{"formula": "Ti6Sc2N", "sg": "Fm-3m", "case": "under uniaxial strain of +3% in the [001] direction", "xc": "optB86b-vdW", "theoretical band gap [eV]": 0.00}
{"formula": "Sc2VPO8", "sg": "I-4m2", "case": "at 6 GPa", "xc": "DD-r2SCANH", "theoretical smallest direct gap [eV]": 5.400, "measured": "ScV0.5P0.5O4 (alloy, I41/amd) at ambient pressure: band gap = 3.46 eV (295 K, diffuse reflectance)"}
{"formula": "HgCdS2", "sg": "R3m", "case": "on the lattice of HgZnS2", "xc": "HSE06@PBE", "theoretical smallest direct gap [eV]": 1.306}
{"formula": "Ga3N2Sb", "sg": "R32", "xc": "HSE12s", "theoretical band gap [eV]": 1.73}